Calculated properties

Hf2TiSe3S3 (P1), at 3 GPa / HSE06+D3(BJ) / calculated direct band gap: 1.255 eV
CaHe2TiF6 (Fm-3m), cell parameters taken from CaHe2ZrF6 / r2SCAN / calculated direct band gap: 5.180 eV
BaLi2AsP (I4mm) / PBEsol (remark: doubtful: the gap is so narrow that the bands may be crossed or inverted) / calculated direct band gap: 0.296 eV
magnesium metagermanate (MgGeO3) (R32) / HSEsol / calculated direct band gap: 4.930 eV; vs measured: MgGeO3 (Pbca): optical gap = 5.68 eV (polycrystal, 295 K, diffuse reflectance)
IrAlS (Pmn21) / DD-r2SCANH / calculated direct band gap: 1.427 eV
Sc2MgSeS2Te (P1) / SOGGA11-X / calculated direct band gap: 4.440 eV
SnCsSb (R3m), cell parameters taken from RbSnSb / LDA / calculated direct band gap: 0.348 eV
yttrium sulfide (Y2S3) (C2/m) / HSE06 / calculated direct band gap: 2.927 eV; vs measured: Y2S3 (monoclinic, P21/m): band gap = 2.58 eV
Cu2SiS2Te (Imm2), at 8 GPa / revTPSS / calculated direct band gap: 1.006 eV
AgBiW2O8 (I-4) / HSE06 / calculated direct band gap: 4.000 eV
Bi2Al5AsSb2 (R3m) / HSE06 / calculated direct band gap: 0.559 eV / harmonic average of the effective mass of holes over crystal directions: 0.135 m₀
cotunnite hafnium oxide, (001) biaxial strain, ε∥ = +2.4%, ε⊥ = 0 / GW (G₀W₀@r2SCAN) / calculated direct band gap: 4.900 eV; vs measured: unstrained HfO2 (phase not stated): smallest direct gap = 5.9 eV
Na2LaBiS4 (P2/m), +0.5% uniaxial strain along [100] / DD-r2SCANH / calculated direct band gap: 3.315 eV
GaInCu2Te4 (I-4) / PBE0 / calculated direct band gap: 1.730 eV; vs measured: GaInCu2Te4 (alloy, I-42d): band gap = 1.27 eV (film, optical absorption)
WZnN2 (P6_3/mmc), -0.75% (10-10) biaxial strain / MN12-SX / calculated direct band gap: 2.416 eV
CdRuSrH6 (R3m) / WC / calculated direct band gap: 2.361 eV